Calculated properties

AlIn$_3$O$_6$ (space group R3, rhombohedral) / HSE03 / calculated band gap 2.9 eV
ScTaO$_4$ (space group P-4m2, tetragonal) / DFT-HSE06 / calculated band gap 4.2 eV
In$_2$AlSb$_2$As (space group P3m1, trigonal), (0001) plane strained biaxially by +2.4% / PBE0 / calculated band gap 0.0 eV
W2Mo2Se3Te5 (space group P3m1), -2% uniaxial strain along [0001] / HSE06@PBE / calculated band gap 0.9 eV
PbSb2O6 (space group P-31m), +1.5% biaxial strain in the (11-20) plane / r2SCAN0 (remark: doubtful: the step to a band edge, which was taken from another method's bands, may not hold here) / calculated band gap 4.3 eV; vs lab value: unstrained PbSb2O6 (P-31m): band gap 3.54 eV (powder, UV-vis diffuse reflectance)
Al$_3$NAs$_2$ (space group P3m1, trigonal) / PBE0 (remark: doubtful: the run may have ended in a false, metastable or unconverged electronic or spin state) / calculated band gap 0.4 eV
MoTeO4 (space group Cmmm) / DFT-PBEsol / calculated band gap 0.0 eV
Na$_3$LiBr$_4$ (space group P-43m, cubic) / GW (G0W0@PBEsol) / calculated band gap 6.9 eV
Mg$_4$GeSiO$_8$ (space group P3m1, trigonal), uniaxial [0001] strain of -1.6% / HSE06@PBE / calculated band gap 6.0 eV
3C-SiC (space group F-43m), +2% biaxial strain in the (111) plane, other dimensions held / GW (G0W0@PBE) / calculated band gap 2.0 eV; vs lab value: unstrained SiC (3C, F-43m): band gap 2.36 eV (298 K)
MoReS2Se2, sheet, +4.5% uniaxial strain in its plane, at right angles to a shortest lattice vector, other dimensions held / DFT-PBEsol / calculated band gap 0.0 eV
TaWMoRu (space group F-43m, cubic), (001) plane strained biaxially by +3% / DFT-PBE / calculated band gap 0.0 eV
K$_2$PbSnBr$_6$ (space group P4/mmm, tetragonal) / LAK / calculated band gap 1.5 eV
AlBN$_2$ (space group P-3m1, trigonal) / DFT-HSE06 / calculated band gap 3.3 eV
MgGeSe$_3$, atomically thin sheet, at the lattice parameters of CdGeSe$_3$ / PBEsol+D3(BJ) / calculated band gap 0.0 eV
Ga6P5As (space group P3m1), +2.25% shear strain between [0001] and [1-100] / DFT (LDA) / calculated band gap 0.9 eV